First-principles data

According to Stillinger-Weber (force field), Zn5Se4Te (No. 160) has a volume of 24 Å³/atom.
At the PBEsol level, BaY (Pmmn) shows a volume of 39 Å³/atom.
At the rVV10 level, SiP (No. 12) (-1.5% [010] uniaxial strain) shows a volume of 21 Å³/atom. When unstrained SiP (Cmc21) is measured, the volume is 20.64 Å³/atom (293 K, diffraction).
At the HSE06 level, LaAuOS (Cmme) shows a volume of 20 Å³/atom.
According to rVV10, Ga4TeSeS2 (No. 8) has a volume of 26 Å³/atom.
According to vdW-DF-cx, In5GaAs2Sb4 (No. 156) has a volume of 32 Å³/atom.
According to r²SCAN+rVV10, BiGaSe3 (R3m) has a volume of 25 Å³/atom.
At the MACE-MPA-0 (machine-learned potential) level, AgSc2AsSe2 (No. 119) (+1% [100] uniaxial strain) shows a volume of 29 Å³/atom.
According to MACE-MPA-0 (machine-learned potential), CsLiMgS2 (No. 12) has a volume of 26 Å³/atom.
At the PET-OMat-S (machine-learned potential) level, HfTiPd4Al2 (No. 187) shows a volume of 17 Å³/atom.
According to OFR2, NbW3 (P4/mmm) has a volume of 16 Å³/atom.
At the r²SCAN+SOC level, Sr2ZnAl6 (C2/m) shows a volume of 22 Å³/atom.
According to r2SCAN, AgHg2GaTe4 (I-42m) (+1.2% biaxial strain in the (001) plane) has a volume of 33 Å³/atom.
According to PET-OMat-S+D3(BJ) (machine-learned potential), BiGaTe3 (Cmc21) has a volume of 34 Å³/atom.
According to SevenNet-l3i5 (machine-learned potential), SrTiSi2O7 (No. 63) (-0.75% [001] uniaxial strain) has a volume of 13 Å³/atom.
According to r²SCAN+SOC, HfZrN (Pmn21) has a volume of 16 Å³/atom.